Calculated properties

Calculations on monoclinic Ga2O3 with B3LYP yield a cell volume per atom of 10.8 A^3/atom. Measurements on Ga2O3 (C2/m) find a volume of 10.44 Å³/atom (273 K, diffraction).
With RPBE, we obtain for spinel CdCr2O4 [Fd-3m, cubic] a spin magnetic moment of Cr of 2.43 Bohr magnetons.
Calculations on MnIrSn [F-43m, cubic] with optB86b-vdW yield a formation enthalpy of -0.08 eV atom⁻¹.
With r2SCAN0, we obtain for CsTmZnTe3 [Cmcm, orthorhombic] (on the r2SCAN+rVV10 structure) (remark: 4f levels left out) a calculated minimum vertical gap between the valence and conduction bands of 3.01 eV.
With DFT (LDA), we obtain for Mg2Pb [Fm-3m, cubic] a lattice parameter a of 6.748 Å. Measurements on Mg2Pb (Fm-3m) find a = 6.81 Å (cF12).
Calculations on Nb2SnC MAX phase [P63/mmc] with rev-vdW-DF2 yield a cell volume per atom of 15.8 A^3/atom.
Calculations on hcp Zn [P63/mmc, hexagonal] with vdW-DF-cx yield a shear modulus (isotropic average) of 44.4 GPa, an isotropic modulus of elasticity E of 112 GPa, a Poisson coefficient ν in the isotropic approximation of 0.260, a second-order elastic constant C11 of 199 GPa, a second-order elastic constant C12 of 53.5 GPa and a second-order elastic constant C13 of 54.8 GPa. In the lab, it shows a shear modulus of 39.4 GPa (polycrystal, 298 K), a Young's modulus of 104.5 GPa (298 K, commercially pure), a Poisson's ratio of 0.251 (polycrystal), a C11 of 164 GPa (hexagonal, single crystal), a C12 of 34.2 GPa (single crystal, 298 K, adiabatic) and a C13 of 53 GPa (single crystal, 300 K).
Calculations on Mn3O4 [I41/amd, tetragonal] with B3LYP yield a highest Γ phonon frequency (with NAC) of 702 cm-1.
With LAK, we obtain for LaPt [Cmcm, orthorhombic] a formation enthalpy of -1.29 eV atom⁻¹. When it is measured, the formation enthalpy is -199 kJ/mol (298 K, high temperature calorimetry).
Calculations on LuCo3 [R-3m, rhombohedral] with hybrid DFT (HSE06) yield a magnetization M of 1.17 μB per atom.
Calculations on FeSi-type PtAl with PBE+D3 yield a formation enthalpy of -1.05 eV atom⁻¹. Experiment gives PtAl (P213) a formation enthalpy of -47.95 kcal/mol, or -1.04 eV/atom (298 K).
With PBE+D3, we obtain for CsCl-type ErAu a cell volume per atom of 21.9 A^3/atom. Measurements on ErAu (Pm-3m) find a volume of 21.94 Å³/atom (diffraction).